{"compound": "Sb4O7", "space_group": "P-1", "method": "r2SCAN-L", "volume [Å³/atom]": 14.8}
{"compound": "Cu2FeI4", "space_group": "I-42m", "method": "GGA-PBEsol", "volume [Å³/atom]": 29.4}
{"compound": "Ga3AlNAs3", "space_group": "Pm", "system": "+1% biaxial strain in the (001) plane", "method": "MACE-MPA-0+D3(BJ) (machine-learned potential)", "volume [Å³/atom]": 19.3}
{"compound": "MgTaIr2", "space_group": "P4/mmm", "method": "r²SCAN", "volume [Å³/atom]": 15.6}
{"compound": "BaAgF6", "space_group": "R-3m", "method": "PET-MAD-S 1.6 (machine-learned potential)", "volume [Å³/atom]": 14.7}
{"compound": "Ti2Ga", "space_group": "P-62m", "method": "HSE", "volume [Å³/atom]": 16.4, "experiment": "Ti2Ga (P63/mmc): volume = 16.15 Å³/atom (diffraction)"}
{"compound": "VTi3C4", "space_group": "Cmmm", "method": "PET-OMat-S (machine-learned potential)", "volume [Å³/atom]": 9.9}
{"compound": "Freon 12", "space_group": "Fdd2", "system": "at 6 GPa", "method": "HSE06+D3(BJ)", "volume [Å³/atom]": 15.0}
{"compound": "Y2Pt3RhAl2", "space_group": "P3m1", "method": "GGA-PBEsol", "volume [Å³/atom]": 18.0}
{"compound": "aluminium nitride", "space_group": "R3m", "system": "-1.6% uniaxial strain parallel to [0001]", "method": "PBEsol+D3(BJ)", "volume [Å³/atom]": 10.2, "experiment": "unstrained AlN (P63mc): volume = 10.43 Å³/atom (diffraction)"}
{"compound": "SrAg", "space_group": "R-3m", "method": "PET-MAD-S 1.6 (machine-learned potential)", "volume [Å³/atom]": 37.2, "experiment": "SrAg (Pnma): volume = 31.59 Å³/atom (diffraction)"}
{"compound": "SrScNiAs2", "space_group": "I-4m2", "method": "GGA-PBEsol", "volume [Å³/atom]": 20.7}
{"compound": "MgSc2Sn", "space_group": "P4/mmm", "method": "HSE", "volume [Å³/atom]": 22.2}
{"compound": "dizinc titanate", "space_group": "Imma", "method": "GGA-PBEsol", "volume [Å³/atom]": 10.7, "experiment": "Zn2TiO4 (P4322): volume = 10.81 Å³/atom (diffraction)"}
{"compound": "Be2SnGeP4", "space_group": "I-4", "method": "GGA-PBEsol", "volume [Å³/atom]": 18.4}
{"compound": "Pd", "space_group": "Cmcm", "method": "BEEF-vdW", "volume [Å³/atom]": 15.8, "experiment": "Pd (Fm-3m): volume = 14.71 Å³/atom (diffraction)"}